Simulation summary

GGA-PBEsol run on hcp Cu (space group P63/mmc), at 6 GPa finished: electronic DOS in a window of about ±0.2 eV centered on the Fermi energy = 0.316 states/eV per atom
DFT-LDA run on YHf2Ta (space group Pmm2), -0.8% biaxial strain in the (001) plane finished: electronic DOS in a window of about ±0.2 eV centered on the Fermi energy = 1.034 states/eV per atom
DFT-LDA run on Hf3V2N5 (space group Immm) finished: electronic DOS in a window of about ±0.2 eV centered on the Fermi energy = 0.591 states/eV per atom
BLYP run on Y2PtZn (space group P4/mmm) finished: electronic DOS in a window of about ±0.2 eV centered on the Fermi energy = 0.617 states/eV per atom, average Fermi velocity = 4.625 10⁵ m/s
GGA-PBE run on Ag2Mg2CO (space group R3m) finished: electronic DOS in a window of about ±0.2 eV centered on the Fermi energy = 0.233 states/eV per atom
GGA-PBEsol run on ZrWMo2N4 (space group P-3m1) (remark: doubtful: the k-mesh, or the interpolation on it, may be too coarse) finished: electronic DOS in a window of about ±0.2 eV centered on the Fermi energy = 0.393 states/eV per atom
revPBE run on 2H-Ag, initial structure: hcp finished: electronic DOS in a window of about ±0.2 eV centered on the Fermi energy = 0.283 states/eV per atom
GGA-PBE run on WC (space group P6₃mc, hexagonal) finished: electronic DOS in a window of about ±0.2 eV centered on the Fermi energy = 0.248 states/eV per atom, average Fermi velocity = 3.577 10⁵ m/s
DFT-LDA run on MnCoPdNi (space group Pmmm, orthorhombic), (100)-plane biaxial strain: -1% finished: electronic DOS in a window of about ±0.2 eV centered on the Fermi energy = 1.434 states/eV per atom, average Fermi velocity = 2.177 10⁵ m/s, spin polarization near EF = -10.75 %, largest local magnetic moment (spin contribution) = 3.044 Bohr magnetons
DFT-LDA run on FeCoPd (space group P3m1, trigonal) finished: electronic DOS in a window of about ±0.2 eV centered on the Fermi energy = 1.230 states/eV per atom, average Fermi velocity = 2.364 10⁵ m/s, spin polarization near EF = -69.95 %, largest local magnetic moment (spin contribution) = 2.641 Bohr magnetons
DFT-LDA run on FePd (space group P6₃/mmc, hexagonal) finished: electronic DOS in a window of about ±0.2 eV centered on the Fermi energy = 0.769 states/eV per atom, average Fermi velocity = 3.783 10⁵ m/s, spin polarization near EF = -60.34 %, largest local magnetic moment (spin contribution) = 2.754 Bohr magnetons; vs lab value: FePd (CuAu (L1_0) type, ordered, P4/mmm): ordered moment = 2.9 μB (for Fe, extrapolated to 0 K, neutron diffraction and magnetization)
GGA-PBE run on Co₃PtGeSi₃ (space group R3, rhombohedral), (0001)-plane biaxial strain: +2.4% finished: electronic DOS in a window of about ±0.2 eV centered on the Fermi energy = 0.476 states/eV per atom, strain energy per atom = 12.40 meV per atom, avg. in-plane stress (+ = tension) = 6.556 GPa
GGA-PBEsol run on ZrNb₃Si₂Ge₂ (space group Pmm2, orthorhombic), (001)-plane biaxial strain: -0.8% finished: electronic DOS in a window of about ±0.2 eV centered on the Fermi energy = 0.547 states/eV per atom, avg. in-plane stress (+ = tension) = -2.799 GPa
GGA-PBEsol run on Fe₄Pd₂PtNi (space group C2/m, monoclinic) finished: electronic DOS in a window of about ±0.2 eV centered on the Fermi energy = 0.659 states/eV per atom, spin polarization near EF = -53.15 %, largest local magnetic moment (spin contribution) = 2.889 Bohr magnetons
GGA-PBEsol run on TaTi₂VSi₄ (space group Pmm2, orthorhombic) finished: electronic DOS in a window of about ±0.2 eV centered on the Fermi energy = 0.585 states/eV per atom
GGA-PBEsol run on MgSi₃ (space group P6̄m2, hexagonal) (remark: doubtful: it relaxed to a cell whose proportions differ from the given one's by over 8%) finished: electronic DOS in a window of about ±0.2 eV centered on the Fermi energy = 0.363 states/eV per atom, average Fermi velocity = 11.90 10⁵ m/s
DFT-LDA run on HfTiN2 (space group P-6m2), on the lattice of HfZrN2 finished: electronic DOS in a window of about ±0.2 eV centered on the Fermi energy = 0.327 states/eV per atom
GGA-PBEsol run on TaNbCN (space group P3m1, trigonal), +2.4% axial strain in the [0001] direction finished: electronic DOS in a window of about ±0.2 eV centered on the Fermi energy = 0.527 states/eV per atom, average Fermi velocity = 3.733 10⁵ m/s, strain energy per atom = 14.65 meV per atom, tension-positive uniaxial stress = 17.76 GPa
GGA-PBE run on CoAgGaSb (space group Pmn21) finished: electronic DOS in a window of about ±0.2 eV centered on the Fermi energy = 0.576 states/eV per atom
GGA-PBE run on CdPtAs₂ (space group R3m, rhombohedral), at the lattice parameters of MgPtAs₂ finished: electronic DOS in a window of about ±0.2 eV centered on the Fermi energy = 0.545 states/eV per atom, average Fermi velocity = 5.891 10⁵ m/s
r²SCAN run on HfTaCSi (space group R3m, rhombohedral) finished: electronic DOS in a window of about ±0.2 eV centered on the Fermi energy = 0.612 states/eV per atom, average Fermi velocity = 4.190 10⁵ m/s
optB86b-vdW run on Ge₃C₂ (space group Imm2, orthorhombic) finished: electronic DOS in a window of about ±0.2 eV centered on the Fermi energy = 0.155 states/eV per atom
optB88-vdW run on β-V₂N (space group P3̄1m, trigonal) finished: electronic DOS in a window of about ±0.2 eV centered on the Fermi energy = 0.553 states/eV per atom
GGA-PBE run on VMo₂CrN₄ (space group P3̄m1, trigonal) finished: electronic DOS in a window of about ±0.2 eV centered on the Fermi energy = 0.496 states/eV per atom
rev-vdW-DF2 run on CoNiI₄ (space group C2/m, monoclinic), (100)-plane biaxial strain: +3% finished: electronic DOS in a window of about ±0.2 eV centered on the Fermi energy = 0.784 states/eV per atom, spin polarization near EF = 46.46 %, largest local magnetic moment (spin contribution) = 1.130 Bohr magnetons, strain energy per atom = 13.28 meV per atom, avg. in-plane stress (+ = tension) = 2.496 GPa
PBE+SOC run on TiSi₂ (space group Fm3̄m, cubic) finished: electronic DOS in a window of about ±0.2 eV centered on the Fermi energy = 1.117 states/eV per atom, average Fermi velocity = 3.449 10⁵ m/s, largest local magnetic moment (spin contribution) = 0.000 Bohr magnetons
GGA-PBE run on Ga2Cu (space group P4/mmm) finished: electronic DOS in a window of about ±0.2 eV centered on the Fermi energy = 0.352 states/eV per atom
GGA-PBE run on RhAl3 (space group Pm-3m) finished: electronic DOS in a window of about ±0.2 eV centered on the Fermi energy = 0.329 states/eV per atom, GH = 45.43 GPa, Hill Young's modulus EH = 122.8 GPa, c11 = 203.5 GPa, c12 = 104.5 GPa, c44 = 42.90 GPa
revTPSS run on CdSe (space group Fm3̄m, cubic) (remark: doubtful) finished: electronic DOS in a window of about ±0.2 eV centered on the Fermi energy = 0.116 states/eV per atom
GGA-PBEsol run on VWO₅ (space group I4mm, tetragonal), external pressure of 2.5 GPa finished: electronic DOS in a window of about ±0.2 eV centered on the Fermi energy = 0.304 states/eV per atom
r²SCAN run on Ge2CTe6 (space group C222) (remark: doubtful) finished: electronic DOS in a window of about ±0.2 eV centered on the Fermi energy = 0.099 states/eV per atom
GGA-PBE run on LuNi₂B₂C (space group I4/mmm, tetragonal) finished: electronic DOS in a window of about ±0.2 eV centered on the Fermi energy = 0.504 states/eV per atom, Drude plasma energy ħω_p averaged over directions = 4.647 eV, ħω_p,ab = 4.724 eV, Drude plasma energy ħω_p along the c axis = 4.488 eV, mean ρ0 × λ over crystal directions = 9.615 10⁻¹⁶ Ω m², ab-plane ρ × λ = 9.526 10⁻¹⁶ Ω m²; vs lab value: plasma energy = 4 eV (single crystal), plasma energy = 3.3 eV (in the basal plane, at room temperature, by infrared reflectance, on a single crystal), plasma energy = 4 eV (quoted from Bommeli et al. 1997)